{"formula": "ordered Zn0.6Cd0.2Hg0.2Se0.2Te0.8", "sg": "No. 6", "case": "uniaxially strained by +3% along [010], zero transverse strain", "xc": "HSEsol", "calculated band gap [eV]": 0.63}
{"formula": "Nb3Hf2Ta3C8", "sg": "P2/m", "xc": "HSE06 hybrid DFT", "calculated band gap [eV]": 0.00}
{"formula": "Cd2SnGeAs4", "sg": "I-42m", "xc": "HSE06 hybrid DFT", "calculated band gap [eV]": 0.00}
{"formula": "nickel(IV) oxide", "sg": "No. 141", "xc": "HSE06 hybrid DFT", "calculated band gap [eV]": 0.00}
{"formula": "Cu2Sb-type manganese aluminum germanide", "case": "-2.25% biaxial strain parallel to (001)", "xc": "HISS", "calculated band gap [eV]": 0.00, "experiment": "unstrained MnAlGe (P4/nmm): band gap = 0 eV (metallic, no gap)"}
{"formula": "Ni3Sn2Sb", "sg": "No. 123", "xc": "HSE06 hybrid DFT", "calculated band gap [eV]": 0.00}
{"formula": "C30H32N2O2", "sg": "No. 2", "case": "at a pressure of 4 GPa", "xc": "HSE06+D3(BJ)", "remark": "doubtful: the cell isn't fully relaxed", "calculated band gap [eV]": 1.33}
{"formula": "Sc4SiGeO10", "sg": "I-4m2", "case": "+3% shear strain between [110] and [001]", "xc": "HSE06 hybrid DFT", "calculated band gap [eV]": 4.59}
{"formula": "ordered Ge0.25Si0.75O2", "sg": "No. 65", "xc": "GW (G0W0@r2SCAN)", "calculated band gap [eV]": 7.04}
{"formula": "ordered Sn0.5Si2.5N4", "sg": "No. 6", "xc": "DFT (PBEsol)", "calculated band gap [eV]": 2.95}
{"formula": "C6H8N2O2S", "sg": "P21/c", "xc": "HSE06+D3(BJ)", "calculated band gap [eV]": 4.09}
{"formula": "Sc4ZrAg", "sg": "No. 123", "case": "+0.8% biaxial strain parallel to (001)", "xc": "HSE06 hybrid DFT", "calculated band gap [eV]": 0.00}
{"formula": "ordered MoS0.5Se1.5", "sg": "No. 156", "xc": "rev-vdW-DF2", "calculated band gap [eV]": 0.74}
{"formula": "Rb2LiAsF6", "sg": "Fm-3m", "case": "-2.4% uniaxial strain along [001]", "xc": "HSE06 hybrid DFT", "calculated band gap [eV]": 5.95}
{"formula": "diboron trisulfide", "sg": "No. 152", "xc": "r2SCAN+rVV10", "calculated band gap [eV]": 2.44, "experiment": "B2S3 (phase not stated): band gap = 3.7 eV"}
{"formula": "Mg3Sn3Se2Te4", "sg": "No. 12", "case": "uniaxial strain ∥ [001]: +2%", "xc": "HSE06 hybrid DFT", "calculated band gap [eV]": 0.36}